r2SCAN+D3(BJ) predicts that SOCl2 (space group #11) has a unit cell dimension a of 4.327 Å, a ρ_calc of 2.031 g cm⁻³, an average nearest-neighbor distance of 1.774 Å, a lattice parameter β (conventional cell) of 94.68 deg, a min. Cl–1NN distance of 2.108 Å and a d_max from Cl to its first coordination shell of 2.108 Å.

DFT-r2SCAN predicts that LuCuSi (space group #186) ((0001) in-plane biaxial strain of +2%) has a unit cell dimension a of 4.193 Å, a c-axis lattice parameter of 6.832 Å, a ρ_calc of 8.514 g cm⁻³, an average nearest-neighbor distance of 2.579 Å, a min. Si–1NN distance of 2.467 Å and a d_max from Si to its first coordination shell of 2.467 Å.

DFT-r2SCAN predicts that GaAl2Ge (space group #160) has a unit cell dimension a of 4.002 Å, a c-axis lattice parameter of 16.29 Å, a ρ_calc of 4.328 g cm⁻³ and an average nearest-neighbor distance of 2.647 Å.

DFT-r2SCAN predicts that LN-type ZnSnO3 (+2.25% axial strain in the [0001] direction) has a unit cell dimension a of 5.239 Å, a c-axis lattice parameter of 14.34 Å, a ρ_calc of 6.784 g cm⁻³, an average nearest-neighbor distance of 2.005 Å, a min. Sn–1NN distance of 2.049 Å and a d_max from Sn to its first coordination shell of 2.106 Å. Experiment gives unstrained ZnSnO3 (R3c) a = 5.262, c = 14.003 Å (powder).

DFT-r2SCAN gives In3AlAs2Sb2 (space group #156) a unit cell dimension a of 4.389 Å, a c-axis lattice parameter of 14.52 Å, a ρ_calc of 5.246 g cm⁻³ and an average nearest-neighbor distance of 2.648 Å.

DFT-r2SCAN gives GaAlNAs (space group P2221) (+2% biaxial strain in the (010) plane) a unit cell dimension a of 5.130 Å, a b lattice parameter of 4.932 Å, a c-axis lattice parameter of 5.166 Å, a ρ_calc of 4.717 g cm⁻³, an average nearest-neighbor distance of 2.112 Å and a min. Ga–1NN distance of 2.122 Å.

DFT-r2SCAN predicts that NbAs2 (space group C2/m) (+1.5% biaxial strain in the (100) plane) has a unit cell dimension a of 9.366 Å, a b lattice parameter of 3.470 Å, a c-axis lattice parameter of 7.957 Å, a ρ_calc of 7.217 g cm⁻³, an average nearest-neighbor distance of 2.617 Å and a min. As–1NN distance of 2.448 Å. In the lab, NbAs2 (C2/m) shows a = 9.354, b = 3.381, c = 7.799 Å (on the paper's own axes). In the lab, unstrained NbAs2 (monoclinic, C2/m) shows a density of 7.41 g/cm³.

DFT-r2SCAN gives NaLi2BrI2 (space group #139) (P = 3 GPa) a unit cell dimension a of 4.076 Å, a c-axis lattice parameter of 17.52 Å, a ρ_calc of 4.229 g cm⁻³, an average nearest-neighbor distance of 2.814 Å, a min. I–1NN distance of 2.892 Å and a d_max from I to its first coordination shell of 3.042 Å.

DFT-PBEsol gives AgInSb (space group #46) (remark: doubtful: the k-mesh, or the interpolation on it, may be too coarse) a unit cell dimension a of 5.830 Å, a b lattice parameter of 6.841 Å and a c-axis lattice parameter of 6.851 Å.

DFT-r2SCAN predicts that BaYF5 (space group #123) ((001) in-plane biaxial strain of -0.75%) has a unit cell dimension a of 3.830 Å, a c-axis lattice parameter of 6.672 Å, a ρ_calc of 5.450 g cm⁻³, an average nearest-neighbor distance of 2.405 Å, a min. F–1NN distance of 2.284 Å and a d_max from F to its first coordination shell of 2.835 Å.

DFT-r2SCAN predicts that WMo2Cr (space group #44) has a unit cell dimension a of 4.361 Å, a b lattice parameter of 4.366 Å, a c-axis lattice parameter of 6.173 Å, a ρ_calc of 12.09 g cm⁻³, an average nearest-neighbor distance of 2.671 Å and a mean Cr–neighbor distance (8 nearest neighbors) of 2.672 Å.

DFT-r2SCAN predicts that CdSn2Se2Te (space group #156) ((0001) in-plane biaxial strain of -1.5%) has a unit cell dimension a of 4.223 Å, a c-axis lattice parameter of 10.60 Å, a ρ_calc of 6.444 g cm⁻³, an average nearest-neighbor distance of 2.940 Å, a min. Sn–1NN distance of 2.938 Å and a d_max from Sn to its first coordination shell of 3.091 Å.

DFT-HSE06 predicts that NaBaLaBr6 (space group #143) has a unit cell dimension a of 8.185 Å, a c-axis lattice parameter of 4.802 Å, a ρ_calc of 4.641 g cm⁻³ and an average nearest-neighbor distance of 3.120 Å.

DFT-HSE06 gives Cs2Pd2CoS4 (space group #69) a unit cell dimension a of 6.341 Å, a b lattice parameter of 10.27 Å, a c-axis lattice parameter of 14.86 Å, a ρ_calc of 4.572 g cm⁻³, an average nearest-neighbor distance of 2.559 Å and a mean Pd–neighbor distance (4 nearest neighbors) of 2.351 Å.

DFT-r2SCAN predicts that La6P2Se3S (space group #5) has a unit cell dimension a of 7.405 Å, a b lattice parameter of 12.89 Å, a c-axis lattice parameter of 7.409 Å, a ρ_calc of 5.801 g cm⁻³, an average nearest-neighbor distance of 2.978 Å and a lattice parameter β (conventional cell) of 109.5 deg.

DFT-r2SCAN predicts that PdPtF6 (space group #148) (-1% axial strain in the [0001] direction) has a unit cell dimension a of 5.065 Å, a c-axis lattice parameter of 14.34 Å, a ρ_calc of 6.498 g cm⁻³, an average nearest-neighbor distance of 1.987 Å and a d_max from F to its first coordination shell of 2.107 Å. In experiments on unstrained PdPtF6 (LiSbF6 type, R-3), a = 5.04, c = 14.18 Å.

DFT-r2SCAN predicts that Nb2Ni4Al3Ge3 (space group I4/mmm) (at 5 GPa) has a unit cell dimension a of 3.999 Å, a c-axis lattice parameter of 19.57 Å, a ρ_calc of 7.634 g cm⁻³, an average nearest-neighbor distance of 2.521 Å, a min. Nb–1NN distance of 2.814 Å and a d_max from Nb to its first coordination shell of 2.855 Å.

DFT-r2SCAN predicts that MoNi2 (space group #191) has a unit cell dimension a of 4.069 Å, a c-axis lattice parameter of 2.507 Å, a ρ_calc of 9.853 g cm⁻³ and an average nearest-neighbor distance of 2.402 Å.

DFT-r2SCAN predicts that Mg2La2Ag2Si3Ge (space group #5) has a unit cell dimension a of 6.108 Å, a b lattice parameter of 11.09 Å, a c-axis lattice parameter of 6.106 Å, a ρ_calc of 5.614 g cm⁻³, an average nearest-neighbor distance of 2.670 Å and a lattice parameter β (conventional cell) of 90.30 deg.

DFT-r2SCAN predicts that BeZn5Te6 (space group #156) has a unit cell dimension a of 4.259 Å, a c-axis lattice parameter of 21.09 Å, a ρ_calc of 5.520 g cm⁻³ and an average nearest-neighbor distance of 2.597 Å.

DFT-r2SCAN predicts that Bi2GeO5 (space group #36) has a unit cell dimension a of 15.72 Å, a b lattice parameter of 5.519 Å, a c-axis lattice parameter of 5.401 Å, a ρ_calc of 8.088 g cm⁻³, an average nearest-neighbor distance of 1.956 Å and a min. Ge–1NN distance of 1.730 Å. When Bi2GeO5 (Cmc21) is measured, a = 15.667, b = 5.493, c = 5.376 Å (diffraction, on the paper's own axes).

DFT-r2SCAN gives VPd3 (space group #166) a unit cell dimension a of 5.485 Å, a c-axis lattice parameter of 6.720 Å, a ρ_calc of 10.54 g cm⁻³, an average nearest-neighbor distance of 2.742 Å and a mean V–neighbor distance (12 nearest neighbors) of 2.743 Å.

DFT-r2SCAN predicts that SrCaTe2 (space group #123) has a unit cell dimension a of 4.640 Å, a c-axis lattice parameter of 6.561 Å, a ρ_calc of 4.501 g cm⁻³ and an average nearest-neighbor distance of 3.281 Å.

DFT-r2SCAN gives TiTa2Si2 (space group P4/mbm) a unit cell dimension a of 6.626 Å, a c-axis lattice parameter of 3.494 Å, a ρ_calc of 10.09 g cm⁻³ and an average nearest-neighbor distance of 2.504 Å.